Simulation summary

Crystal	Space group	Case	experiment	Functional	Remark	Result
BaMgIn2	Fm-3m	-	-	HSE06	-	formation enthalpy -0.31 eV atom⁻¹
MgHfPt4Zn2	P4/mmm	-	-	r2SCAN+SOC	-	formation enthalpy -0.82 eV atom⁻¹
Cd2Hg2ZnTe5	Imm2	-	-	LDA	-	formation enthalpy -0.17 eV atom⁻¹
InGa3P2Bi2	Amm2	-	-	PET-OMat-S (machine-learned potential)	-	average volume per atom 28.3 Å3/atom
Ta2CN	P3m1	-	-	AM05	-	mean density of states in a window of roughly ±0.2 eV centred on E_F 0.585 states/eV per atom; average Fermi velocity 3.486 10⁵ m/s
Ba2Ag	I4/mmm	-	-	BEEF-vdW	-	mean density of states in a window of roughly ±0.2 eV centred on E_F 1.092 states/eV per atom; average Fermi velocity 3.511 10⁵ m/s; ħω_p (directional average) 3.197 eV; in-plane Drude plasma frequency 3.260 eV; free-carrier plasma energy in the c direction 3.067 eV; bulk resistivity × MFP, directional mean 19.75 10⁻¹⁶ Ω m²
LiTaRuGe	F-43m	-	-	PET-MAD-S 1.6+D3(BJ) (machine-learned potential)	-	formation enthalpy -0.40 eV atom⁻¹
CsSnSb	R3m	-	-	LDA (VWN)	-	calculated electronic band gap 0.21 eV
Cu2Au2Ag	C2/c	-	-	PBEsol	-	bulk modulus B 158 GPa
Ta2Nb7	C2/m	+2% biaxial strain in (100), no Poisson relaxation	-	PBEsol	-	minimum optical phonon frequency ω_min at the Γ point (imaginary modes negative) 66.86 cm⁻¹
Cu2CoSiS4	I-42m	-	-	HISS	not the ground state	calculated electronic band gap 2.50 eV
BaMg2SbBi	Cm	-	-	r2SCAN	-	lattice constant a 8.372 Å; unit-cell parameter b 4.840 Å; c lattice constant 8.247 Å; ρ 5.135 g/cm^3; mean nearest-neighbour (NN) spacing 3.042 Å; average bond length from Ba to its 6 closest atoms 3.558 Å
FeB2	Pmmn	-	FeB2 (P6/mmm): volume = 8.12 Å³/atom (diffraction)	MS-B86bl	-	average volume per atom 7.6 Å3/atom
KRbMg3GeP4	P2	-1.2% [001] uniaxial strain	-	HSE06	-	average volume per atom 25.3 Å3/atom
V2MoRu	Fm-3m	-	-	WC	-	calculated electronic band gap 0.00 eV
A7 elemental antimony	-	-	volume = 29.99 Å³/atom (78 K, diffraction)	PET-OMAD-S (machine-learned potential)	-	average volume per atom 29.8 Å3/atom
Rb2NaInI3Cl	Pm	-	-	r2SCAN	-	hole conductivity effective mass (directional harmonic mean) 1.190 m₀; maximum zone-centre vibrational frequency of the computational cell 148.7 cm⁻¹
wurtzite aluminium phosphide	-	+0.8% (0001) biaxial strain	-	AM05	-	average volume per atom 20.7 Å3/atom
BaPt3Cu2	P6/mmm	-	-	MACE-MPA-0 (machine-learned potential)	-	Hill-averaged shear modulus G_H 50.24 GPa; Young's modulus (Voigt–Reuss–Hill average) 131.6 GPa; C11 179.5 GPa; C12 80.00 GPa; C13 80.45 GPa; C33 199.7 GPa
RhPt3	Pmmm	-	-	PBEsol	-	average volume per atom 14.6 Å3/atom
ScPt2In	P6_3/mmc	-	-	LDA	doubtful: it includes the strain energy of another functional's geometry	formation enthalpy -0.87 eV atom⁻¹
Mg2AsPS6	R3	-	-	r2SCAN+D3(BJ)	-	average volume per atom 20.9 Å3/atom
MgTiRu2	P4/mmm	-	-	PET-OMat-S (machine-learned potential)	-	bulk modulus B 144 GPa
NaLiZnS2	P3m1	-	-	SCAN+rVV10	-	formation enthalpy -1.29 eV atom⁻¹
Ca2La2Ag2SeS5	Cm	-	-	MS1	-	electron band mass 0.50 m₀
Ba2Ga2O5	C2/m	-	-	r2SCAN+D3(BJ)	-	calculated minimum direct band gap 3.593 eV
Rh3Al2In	P4/mmm	-	-	MS-PBEl	-	calculated electronic band gap 0.00 eV
KLi2PS4	I-42m	-	-	PBEsol	without LO-TO splitting	highest Γ-point phonon frequency 534 cm⁻¹
VSTe	R-3m	-	-	PBEsol+SOC	-	mean density of states in a window of roughly ±0.2 eV centred on E_F 0.840 states/eV per atom; highest spin magnetic moment among all atomic sites 1.069 Bohr magnetons; largest orbital moment magnitude on any atom 0.003 Bohr magnetons
2H-WSe2	P63/mmc	-	-	optB88-vdW	-	minimum optical phonon frequency ω_min at the Γ point (imaginary modes negative) 23.32 cm⁻¹
Mg2AlNO2	Cmc2_1	-	-	SevenNet-l3i5 (machine-learned potential)	-	bulk modulus B 128 GPa
LaZn5P	P4/mmm	-	-	PBEsol	-	minimum optical phonon frequency ω_min at the Γ point (imaginary modes negative) -106.8 cm⁻¹